Within DFT (r2SCAN), rhombohedral HgSbO$_2$ (space group No. 166) (remark: doubtful: it includes the strain energy of another functional's geometry) is found to have a formation energy of -0.7 eV/atom.
wurtzite InP (space group P63mc) was studied in PBE+D3(BJ), where its theoretical minimum direct energy gap equals 0.681 eV. Experimentally, InP (P63mc) has a band gap of 1.42 eV (nanostructure, 300 K, photoluminescence).
rhombohedral AlBiO$_3$ (space group No. 160) (+1.5% biaxial strain parallel to (0001)) was studied in mBJ, where its electron effective mass m* equals 0.38 m_0.
Within DFT (PBEsol), trigonal Nb$_2$TaHfN$_4$ (space group No. 156) (P3m1 ordering, 10% unlike pairs) (remark: doubtful: it includes the strain energy of another functional's geometry) is found to have a total energy with respect to the P-6m2 configuration with 40% unlike-atom pairs of 2.665 meV/atom.
B2AlP2As (space group P3m1) (+1.2% uniaxial strain along [0001]) was studied in PET-MAD-S 1.6 (machine-learned potential), where its E$_{strain}$ equals 1.856 meV/atom and its uniaxial stress σ (positive in tension) equals 3.283 GPa.
Within PET-OMat-S (machine-learned potential), Hg8SSe4Te3 (space group P3m1) is found to have a lowest zone-center optical phonon frequency (negative if imaginary) of 11.71 cm⁻¹.
Within DFT (PBEsol), a 2D sheet of SnGeS$_2$Se$_2$ (+2% uniaxial strain along the shortest lattice vector) is found to have an EA of 5.7 eV.
Within DFT (PBE), cubic PtIr (space group No. 221) (with the lattice vectors of CoPt) is found to have an average DOS within approximately ±0.2 eV of the Fermi level of 1.339 states/eV per atom.
Within DFT (r2SCAN), monoclinic ordered AlP$_{0.75}$As$_{0.25}$ (space group No. 6) is found to have an average of the 4 shortest interatomic distances from the Al site of 2.392 Å.
Within rVV10, monoclinic Pt$_3$ZrS$_4$Se$_4$ (space group No. 10) is found to have a lowest zone-center optical phonon frequency (negative if imaginary) of -109.0 cm⁻¹.
triclinic Mg$_4$Si$_3$GeN$_8$ (space group No. 1) was studied in DFT (PBEsol), where its electron effective mass m* equals 0.33 m_0.
Cu3Zn2S5 (space group I4/mmm) was studied in SevenNet-l3i5 (machine-learned potential), where its volume per atom equals 16 Å3/atom.
low clinoenstatite MgSiO$_3$ was studied in SevenNet-l3i5 (machine-learned potential), where its volume per atom equals 11 Å3/atom. As measured, it has a volume of 10.46 Å³/atom (diffraction).
cubic GaN (uniaxially strained by +2.4% along [001], zero transverse strain) was studied in DFT (PBE) (remark: without LO-TO splitting), where its top zone-centre optical mode equals 497 cm⁻¹. As measured, unstrained GaN (F-43m) has a highest zone-centre phonon of 552 cm⁻¹.
A 2D sheet of Bi$_2$Br$_2$ClI$_3$ was studied in MS2 (remark: doubtful: it includes the strain energy of another functional's geometry), where its formation energy equals -0.7 eV/atom.
Within DFT (PBEsol), HfW2TiO8 (space group Pm) (-3% uniaxial strain along [010], other dimensions held) is found to have an avg. NN distance r$_{NN}$ of 1.955 Å, a shortest W nearest-neighbour distance of 1.933 Å and a longest W–neighbour distance in the first coordination sphere of 2.058 Å.
A 2D sheet of VSeTe was studied in DFT-LDA, where its net magnetic moment μ equals 0.3 Bohr magnetons per atom.
Within PBE+D3(BJ), hexagonal ordered GaSe$_{0.5}$S$_{0.5}$ (space group No. 186) (remark: without LO-TO splitting) is found to have a top zone-centre optical mode of 335 cm⁻¹. Experiment gives GaSe0.5S0.5 (alloy, layered hexagonal, P63/mmc) a highest zone-centre phonon of 340 cm⁻¹ (Raman spectroscopy).
orthorhombic Ag$_3$PS$_4$ (space group No. 31) (+3.6% biaxial strain parallel to (001)) was studied in DFT-LDA, where its hole effective mass (harmonic mean over directions) equals 1.147 m_0.
Within DFT (PBEsol), CdMnBi2 (space group P4/nmm) is found to have a theoretical density of 10.23 g/cm^3, an avg. NN distance r$_{NN}$ of 2.996 Å, an a-axis lattice constant of 4.613 Å, a c of 8.925 Å and an average of the 12 shortest interatomic distances from the Cd site of 3.237 Å.
Within HSE06@PBE, SiO2 (space group C2/c) (-2.25% uniaxial strain along [100], other dimensions held) is found to have a theoretical minimum direct energy gap of 7.736 eV. As measured, unstrained SiO2 (P42/mnm) has an optical gap of 8.75 eV (single crystal, 290 K, optical absorption threshold).
orthorhombic GeSi$_2$ (space group No. 44) was studied in DFT (r2SCAN), where its theoretical minimum direct energy gap equals 1.284 eV.
tetragonal SnMgY$_2$O$_6$ (space group No. 123) was studied in MACE-MPA-0 (machine-learned potential), where its lowest zone-center optical phonon frequency (negative if imaginary) equals -207.8 cm⁻¹.
Within AM05, LuScN2 (space group C2/m) (remark: doubtful: it includes the strain energy of another functional's geometry) is found to have a formation energy of -1.9 eV/atom.
trigonal HfMn$_5$La$_3$O$_{14}$ (space group No. 150) was studied in PBE+U, where its net magnetic moment μ equals 0.9 Bohr magnetons per atom.
ZrTiTa2Si4 (space group Pmm2) was studied in PET-OMat-S (machine-learned potential) (remark: without LO-TO splitting), where its top zone-centre optical mode equals 387 cm⁻¹.
GeSi5N8 (space group Pm) (+1% uniaxial strain along [010]) was studied in DFT (r2SCAN), where its electron effective mass m* equals 0.46 m_0.
orthorhombic Pt$_2$CoMn (space group No. 47) was studied in DFT-LDA (remark: doubtful: it includes the strain energy of another functional's geometry), where its formation energy equals -0.1 eV/atom.
Within DFT (r2SCAN), hexagonal Ga$_2$Nb (space group No. 191) is found to have a volume per atom of 16 Å3/atom.
cubic Co (space group No. 225) (moments aligned ferromagnetically) was studied in DFT (PBE), where its net magnetic moment μ equals 1.7 Bohr magnetons per atom. In experiments on Co (close-packed cubic, Fm-3m), the saturation moment per atom is 1.7 μB.
tetragonal Pd$_2$YSi$_2$ (space group No. 139) was studied in DFT (PBEsol), where its volume per atom equals 17 Å3/atom.
orthorhombic InSbTe$_3$ (space group No. 71) was studied in DFT-LDA, where its volume per atom equals 30 Å3/atom.